Simulation summary

At the PET-OMAD-S (machine-learned potential) level, HgZn2SeTe2 in P3m1 (biaxially strained by +3% in the (10-10) plane) (remark: without LO-TO splitting) shows a maximum zone-center phonon frequency (no LO-TO splitting) of 197 1/cm.

In experiments on unstrained CuI (zinc blende (gamma), F-43m), the highest zone-centre phonon is 133.3 cm⁻¹ (single crystal, 10 K, first-order Raman scattering). At the PBE level, wurtzite CuI in P6_3mc (uniaxial ε_[0001] = +1.6%, ε⊥ = 0) (remark: without LO-TO splitting) shows a maximum zone-center phonon frequency (no LO-TO splitting) of 128 1/cm.

According to PET-OMat-S+D3(BJ) (machine-learned potential), a sheet of Hf3S5Te (+3% biaxial strain in its plane) (remark: without LO-TO splitting) has a maximum zone-center phonon frequency (no LO-TO splitting) of 303 1/cm.

According to PBE, BaHfFe2Si2 in P4mm (remark: without LO-TO splitting) has a maximum zone-center phonon frequency (no LO-TO splitting) of 398 1/cm.

At the PET-OMAD-S (machine-learned potential) level, ScZnAlO4 in R3m (remark: without LO-TO splitting) shows a maximum zone-center phonon frequency (no LO-TO splitting) of 685 1/cm.

At the PBE level, LaScF6 in P2/m (remark: without LO-TO splitting) shows a maximum zone-center phonon frequency (no LO-TO splitting) of 468 1/cm.

According to PET-OMat-S (machine-learned potential), Ni2Au2CdGe in P-6m2 (remark: without LO-TO splitting) has a maximum zone-center phonon frequency (no LO-TO splitting) of 226 1/cm.

At the SevenNet-l3i5+D3(BJ) (machine-learned potential) level, W2Mo2S7Se in P3m1 (remark: without LO-TO splitting) shows a maximum zone-center phonon frequency (no LO-TO splitting) of 464 1/cm.

At the MACE-MPA-0 (machine-learned potential) level, RhCd2 in P4/mmm (biaxially strained by +1.6% in the (001) plane) (remark: without LO-TO splitting) shows a maximum zone-center phonon frequency (no LO-TO splitting) of 183 1/cm.

In experiments on InN (F-43m), the highest zone-centre phonon is 457 cm⁻¹ (film, Raman scattering). According to PBEsol, zincblende InN (remark: without LO-TO splitting) has a maximum zone-center phonon frequency (no LO-TO splitting) of 451 1/cm.

According to LDA, B20 CoGe in P2_13 (remark: without LO-TO splitting) has a maximum zone-center phonon frequency (no LO-TO splitting) of 304 1/cm.

According to PET-MAD-S 1.6 (machine-learned potential), PbSiGe2 in P-4m2 (remark: without LO-TO splitting) has a maximum zone-center phonon frequency (no LO-TO splitting) of 355 1/cm.